[rVV10] CO2 (Cmce), at 0.5 GPa: average volume per atom = 13.4 Å3/atom [experiment: CO2 (Pa-3) at ambient pressure: volume = 14.82 Å³/atom (150 K, diffraction)]
[r²SCAN] monoclinic CuSnO₂ (P2₁/m): average volume per atom = 13.1 Å3/atom
[GGA-PBEsol] orthorhombic Co₄Ir₂MoW (Amm2): average volume per atom = 12.3 Å3/atom
[GGA-PBEsol] Co2Pt (C2/m), spins ferromagnetic: average volume per atom = 12.1 Å3/atom
[rigid-ion Morse (force field)] trigonal MnBa₂O₃ (P3̄m1), pressurized to 16 GPa: average volume per atom = 14.5 Å3/atom [experiment: MnBa2O3 (Cc) at ambient pressure: volume = 17.88 Å³/atom (diffraction)]
[r2SCAN+D3(BJ)] SnS2 (R-3m), at 3 GPa: average volume per atom = 21.3 Å3/atom
[GGA-PBEsol] cubic Co₃BSn (Pm3̄m): average volume per atom = 11.1 Å3/atom
[HISS] monoclinic SnIn₂ZnN₄ (Pm): average volume per atom = 14.2 Å3/atom
[HSE] orthorhombic NbHf₃CN₃ (Amm2): average volume per atom = 11.5 Å3/atom
[r²SCAN] tetragonal Pd₃Sc₂Y (P4/mmm), (001) biaxial strain, ε = +1.6%: average volume per atom = 19.4 Å3/atom
[BEEF-vdW] monoclinic Ti₂CoSe₄ (C2/m) (remark: doubtful): average volume per atom = 19.1 Å3/atom
[PET-OMAD-S (machine-learned potential)] tetragonal Ca₂B₂SiO₇ (P4̄2₁m), uniaxially strained by -2% along [100]: average volume per atom = 10.0 Å3/atom [experiment: unstrained Ca2B2SiO7 (P-421m): volume = 10.19 Å³/atom (diffraction)]
[GGA-PBEsol] orthorhombic Sc₄PAsBi₂ (Imma), ordering with C2/m symmetry, 46% of pairs unlike: average volume per atom = 22.3 Å3/atom
[PET-OMat-S (machine-learned potential)] Fe3In2Si4 (Cmcm): average volume per atom = 14.2 Å3/atom
[rev-vdW-DF2] Sb8Se9 (R-3m), +2% biaxial strain in the (0001) plane: average volume per atom = 28.0 Å3/atom
[GGA-PBEsol] rhombohedral ZrBaN₂ (R3̄m): average volume per atom = 15.5 Å3/atom
[rVV10] Sn3O4 (P21/c): average volume per atom = 17.2 Å3/atom
[SevenNet-0 (machine-learned potential)] tetragonal AlInSe₂ (I4̄2d): average volume per atom = 29.4 Å3/atom
[GGA-PBEsol] tetragonal Zr₃SnBa₂O₉ (P4/mmm): average volume per atom = 14.5 Å3/atom
[HISS] MgNi2Te3 (P6322), -1.6% biaxial strain in the (0001) plane: average volume per atom = 20.2 Å3/atom
[MACE-MPA-0 (machine-learned potential)] rhombohedral GeZr₃SnO₁₀ (R3m): average volume per atom = 11.0 Å3/atom
[r2SCAN+SOC] Ca5PdAg4 (P4/mmm), -0.5% uniaxial strain along [100]: average volume per atom = 24.2 Å3/atom
[rigid-ion Morse (force field)] tetragonal BaTiO3 (P4mm) (remark: doubtful): average volume per atom = 12.8 Å3/atom [experiment: volume = 12.81 Å³/atom (298 K, diffraction)]
[MS-PBEl] PbSnTe2 (P4/mmm), -2.25% biaxial strain in the (001) plane: average volume per atom = 31.7 Å3/atom